Computed values

1. Sc4Zn (I4/mmm): PBEsol calculated band gap 0.0 eV
2. tetragonal titanium monoaluminide (TiAl) (#141), (001) facet, film 13.1 angstroms in thickness: LDA calculated band gap 0.0 eV [measured: bulk TiAl (phase not stated): band gap 0 eV (metallic, no gap)]
3. tetragonal TiNiCu₂(101) (#129), film 8.8 angstroms in thickness: PBEsol calculated band gap 0.0 eV
4. Mn7AsP3 (P-6m2): r²SCAN calculated band gap 0.0 eV
5. monoclinic Cu₂TiTe₃ (#11), freestanding sheet, thickness of 2 layers: TASK calculated band gap 0.2 eV
6. monoclinic ordered Co₃Al₂.₅Ga₁.₅ (#6): HSE06 calculated band gap 0.0 eV
7. monoclinic LuH₂O₂Cl(010) (#11), film 3.5 angstroms in thickness: HSE06 calculated band gap 6.0 eV
8. HfAl2Ga (F222): HSEsol calculated band gap 0.0 eV
9. orthorhombic molybdenum monoboride (MoB) (#62): HSE06 calculated band gap 0.0 eV [measured: MoB (β, Cmcm): band gap 0 eV (metallic, no gap)]
10. tetragonal Zr₂Pt₂GaBi(110) (#122), film 8.9 angstroms in thickness: HSEsol+SOC (remark: doubtful: the gap is so narrow that the bands may be crossed or inverted) calculated band gap 0.1 eV
11. orthorhombic Al₂GaP₂As(010) (#44), film 7.8 angstroms in thickness: PBEsol calculated band gap 1.1 eV
12. orthorhombic HfZr₂N (#71): HSE06 calculated band gap 0.0 eV
13. MoNi8 (I4/mmm), (100) surface, 14.9 Å film: AM05 calculated band gap 0.0 eV
14. tetragonal Y₅Pd₄In(110) (#123), film 4.9 angstroms in thickness: PBEsol calculated band gap 0.0 eV
15. orthorhombic MgRhIn₂(001) (#63), film 16.8 angstroms in thickness: HSE06 calculated band gap 0.0 eV
16. hexagonal La₃Ir₂PtSn₃ (#189): HSE06 calculated band gap 0.0 eV
17. tetragonal Pd₅Cu₂Sb(100) (#139), film 10.1 angstroms in thickness: r²SCAN calculated band gap 0.0 eV
18. Y2SnTe4 (C2/m), (001) surface, 6.8 Å film: HSE12s+SOC calculated band gap 0.0 eV
19. orthorhombic SbTaO₄ (#36): HSEsol calculated band gap 3.7 eV [measured: SbTaO4 (Pna21): band gap 3.7 eV (powder, diffuse reflectance)]
20. orthorhombic Pd₃Au₂Al(010) (#65), film 18.6 angstroms in thickness: HSE06 calculated band gap 0.0 eV
21. PtF4 (I41md): HSE06 (remark: doubtful: two programs disagree under PBEsol) calculated band gap 3.4 eV
22. monoclinic CsMgTlTe₂(010) (#12), film 7.0 angstroms in thickness: HSEsol calculated band gap 2.3 eV
23. InSnBi (P3m1), (11-20) surface, 5.1 Å film: HSE06 calculated band gap 0.0 eV
24. triclinic Sn₄Ge₄SeSTe₆ (#2): HSE12 calculated band gap 0.5 eV